Calculated properties

formula  symmetry  case  method  remark  result  experiment
orthorhombic TiAl2  Immm, No. 71  on the lattice of NiAl2  LDA  -  average DOS within approximately ±0.2 eV of the Fermi level 1.258 states/eV per atom; Fermi-surface average of vF 2.492 10⁵ m/s  -
orthorhombic ordered W0.6Mo0.4  Fmmm, No. 69  -  PBE  -  average DOS within approximately ±0.2 eV of the Fermi level 0.548 states/eV per atom  -
cubic RuAl2Co  Fm-3m, No. 225  at 10 GPa  PBE  -  V/N 12.0 Å3/atom  -
trigonal LaYO3  P3m1, No. 156  at 7.5 GPa  revPBE  -  calculated band gap 4.21 eV  -
cubic NiS  Fm-3m, No. 225  -  r2SCAN  -  enthalpy of formation -0.33 eV/atom  NiS (millerite, R3m): formation enthalpy -84.9 kJ/mol (298 K)
monoclinic V3Mn3Sn2  Pm, No. 6  at 2.5 GPa  LDA  doubtful  V/N 13.5 Å3/atom  -
monoclinic TiPtS2Se2  P2/m, No. 10  -  PBE+D3(BJ)  -  mean bond length between the Ti site and its 6 nearest neighbours 2.476 Å  -
trigonal ordered Sn0.2Si0.8C  P3m1, No. 156  +1.5% biaxial strain in the (0001) plane  GW (G0W0 from PBE)  -  calculated direct band gap 3.297 eV  -
Co3NiCu  R3m  +0.8% uniaxial strain along [0001]  PBEsol  doubtful  uniaxial stress (tension positive) 2.765 GPa  -
GeSb2S4  R3m  +0.5% uniaxial strain along [0001]  r²SCAN+rVV10  -  average transverse strain -0.079 %  -
tetragonal ordered PbHf0.5Ti0.5O3  P4mm, No. 99  -2% biaxial strain in the (001) plane  PBEsol  -  calculated direct band gap 2.628 eV  -
rhombohedral Ti3VO6  R3, No. 146  +2.25% uniaxial strain along [11-20]  PBEsol  -  V/N 10.1 Å3/atom  -
Ta3NbC2  Pm  -  WC  doubtful: it includes the strain energy of another functional's geometry  ΔE vs. P2/m order -0.748 meV atom⁻¹  -
tetragonal LaOF  -  -3.6% uniaxial strain along [110], other dimensions held  PBEsol  -  static εr 13.1  -
Ba3Ti2ZrO9  Cmmm  -  PET-OMat-S+D3(BJ) (machine-learned potential)  -  V/N 13.5 Å3/atom  -
tetragonal La2Pd3IrPb4  P4mm, No. 99  -  r2SCAN  doubtful: it includes the strain energy of another functional's geometry  enthalpy of formation -0.56 eV/atom  -
TiPtSe4  P2/m  -  PBE+D3(BJ)  -  crystallographic density Dx 7.465 g/cm3; mean distance to the closest neighbouring atom 2.539 Å; a-axis length 5.645 Å; b 3.644 Å; lattice parameter c 6.046 Å; conventional unit cell angle β 91.65 degrees  -
tetragonal ordered Hf0.25Zr0.75O2  P-42m, No. 111  -3% biaxial strain in the (110) plane  PBEsol  -  calculated direct band gap 4.041 eV  -
monoclinic KCrO2  C2/m, No. 12  -  PBEsol  -  V/N 11.7 Å3/atom  KCrO2 (R-3m): volume 11.97 Å³/atom (diffraction)
corundum-type Ti2O3  -  -  GFN1-xTB (tight binding)  -  V/N 9.5 Å3/atom  volume 10.44 Å³/atom (diffraction)
MoTiN2  P4/mmm  at 2.5 GPa  PBEsol  -  a-axis length 2.993 Å; lattice parameter c 4.250 Å; crystallographic density Dx 7.493 g/cm3; mean distance to the closest neighbouring atom 2.117 Å; mean bond length between the Ti site and its 6 nearest neighbours 2.119 Å  -
monoclinic LaAsTe3  P21/m, No. 11  +3% uniaxial strain along [100]  PBE  -  a-axis length 6.217 Å; b 7.281 Å; lattice parameter c 7.235 Å; crystallographic density Dx 6.231 g/cm3; mean distance to the closest neighbouring atom 2.777 Å; shortest As nearest-neighbour distance 2.644 Å  -
orthorhombic ordered Hf0.25Ti0.75O2  Cmmm, No. 65  -  HSEsol  -  calculated direct band gap 3.567 eV  -
ZrSe2  -  two-dimensional (2D) nanosheet, +3% uniaxial strain in its plane, at right angles to a shortest lattice vector  HSE06@PBE  -  calculated band gap 1.26 eV  -
orthorhombic Mo3ReS8  Imm2, No. 44  -0.5% biaxial strain in the (010) plane  PBE+D3(BJ)  -  V/N 17.0 Å3/atom  -
tetragonal RbMnSb  P4/nmm, No. 129  on the lattice of CsMnSb  PBE+U  -  highest spin moment of any atom 4.520 μ_B  unstrained RbMnSb (P4/nmm): ordered moment 4.22 μB (powder, for Mn, 9.9 K, neutron diffraction)
tetragonal ZrCrN2  P4/mmm, No. 123  -  PBEsol  -  V/N 10.5 Å3/atom  -
tetragonal ScBa2BiO6  P4/mmm, No. 123  +1.5% biaxial strain in the (001) plane  PET-OMat-S (machine-learned potential)  -  V/N 15.9 Å3/atom  -
cubic SrNbO3  -  at 5 GPa  PBE  -  a-axis length 4.026 Å; crystallographic density Dx 5.817 g/cm3; mean distance to the closest neighbouring atom 2.179 Å; mean bond length between the Nb site and its 6 nearest neighbours 2.013 Å  SrNbO3 (cubic perovskite, Pm-3m) at ambient pressure: a = 4.02 Å
tetragonal RhCoAl2  P4/mmm, No. 123  -  PBE  -  C13 143.5 GPa; C33 277.4 GPa; C44 124.2 GPa; Voigt-Reuss-Hill Poisson ratio ν_VRH 0.279; isotropic aggregate VP 6.670 km s⁻¹; transverse acoustic velocity vT in polycrystalline form 3.694 km s⁻¹  -
cubic Au2NiAg  F-43m, No. 216  on the lattice of Cu2NiAg  r2SCAN  -  net magnetic moment μ 0.00 μB per atom  -
trigonal SnSi2Ge3  P3m1, No. 156  -  GFN1-xTB (tight binding)  -  V/N 24.6 Å3/atom  -